Computed values

compound, symmetry, case, measured, functional, remark, result
PbSi4Te4Se, R3m, (0001) surface, -, r2SCAN+rVV10, may be polar, specific surface energy 0.35 J/m2
NaCa8SmTi10Si10O50, P1, (001) surface, -, r²SCAN, -, specific surface energy 1.25 J/m2
triclinic Bi3SbO7, No. 2, -, -, HSE, -, smallest HSE06 direct gap between the first and second conduction bands near the band edge (up to 5 eV) 0.19 eV
InGa2AlO6, C2/c, start: r²SCAN, -, G0W0@r2SCAN, -, "minimum over k of E_c(k) − E_v(k) in r2SCAN-based G0W0 4.70 eV; energy difference between the lowest direct and fundamental quasiparticle gaps (G₀W₀, r²SCAN starting point) 0.06 eV"
Sr2Hf7O16, R-3, -, -, "r2SCAN, at 300 K with vibrations", -, vibrationally corrected r²SCAN volume at room temperature 12.64 Å3/atom
monoclinic V6O13, No. 12, -, -, r2SCAN+U, -, Li insertion capacity 102 mAh/g
monoclinic Sn6SiO8, No. 4, -, -, r²SCAN, -, mass density 5.06 g/cm^3; energy relative to competing phases 38 meV per atom; energy of cohesion 4.82 eV/atom
Sr2CaTeO6, P21/c, -, volume = 13.91 Å³/atom (diffraction), r²SCAN, -, mean atomic volume 13.9 Å3/atom